formula; symmetry; system; functional; V/N [Å³/atom]; lab value
LiLa2Cd; Fm-3m, #225; -; r2SCAN meta-GGA; 30.1; -
Ba4N2Se; P2/m, #10; -; r2SCAN meta-GGA; 32.0; -
Li2VSiO5; P4/nmm; -; r2SCAN+U; 9.9; volume = 9.98 Å³/atom (293 K, diffraction)
Cs2HfP2; Ibam, #72; -; DFT (PBE); 38.2; -
V9O10; P-1, #2; -; r2SCAN+U; 10.3; -
Mo2PtB2; Immm, #71; -; DFT (PBE); 11.6; -
CsNaMoO4; Pc, #7; -; r2SCANh; 22.9; -
CsZn4As3; P4/mmm, #123; -; r2SCAN meta-GGA; 23.3; volume = 23.08 Å³/atom (200 K, diffraction)
KPt4As2; Cmmm; -; r2SCAN meta-GGA; 20.2; -
AcPd3Au2; P6/mmm, #191; spin-paired calculation; r2SCAN+rVV10; 19.8; -
Cu2Sb-type MnAlGe; P4/nmm, #129; -; r2SCAN+rVV10; 14.7; volume = 15.15 Å³/atom (diffraction)
NaB3P; P-3m1, #164; -; HSE06 hybrid DFT; 13.3; -